La₂Mn₃FeSi₄ (lanthanum manganese iron silicide) (P-4m2, no. 115)
functional: DFT (r2SCAN)
E_f: -0.6 eV/atom

YCo₂ intermetallic (P6/mmm, no. 191), no spin
functional: DFT (r2SCAN)
E_f: 0.1 eV/atom

Ca₂BeB₂O₆ (C2, no. 5)
functional: r2SCAN+rVV10
E_f: -3.0 eV/atom

marcasite-type manganese diantimonide
functional: r2SCAN+rVV10
E_f: -0.1 eV/atom

LuC (lutetium carbide) (Pm-3m, no. 221)
functional: DFT (r2SCAN)
E_f: 0.8 eV/atom

RhTe8 (R-3)
functional: r2SCAN+rVV10
E_f: 0.0 eV/atom

SbSI3Cl6 (R-3m)
functional: r2SCAN+D4
E_f: -0.4 eV/atom

CaBi₂Te₄ (calcium bismuth telluride) (Pnma, no. 62)
functional: r2SCAN+rVV10
E_f: -0.7 eV/atom

Hf₃Ni₄Sb₄ (hafnium nickel antimonide) (I-42m, no. 121)
functional: DFT (r2SCAN)
E_f: -0.7 eV/atom

MgCl2·H2O (Pmn21)
functional: rev-vdW-DF2
E_f: -1.6 eV/atom
observed: MgH2Cl2O (Pnma): formation enthalpy = -967.4 kJ/mol, or -1.671 eV/atom (298.15 K, solution calorimetry)

ZnGe₂As₂ (I4₁/amd, no. 141)
functional: DFT (r2SCAN)
E_f: -0.2 eV/atom

trititanium pentaoxide (Ti₃O₅) (Cmc2₁, no. 36)
functional: r2SCAN+U
E_f: -3.2 eV/atom
observed: Ti3O5 (monoclinic, C2/m): formation enthalpy = -2459.1 kJ/mol (298 K)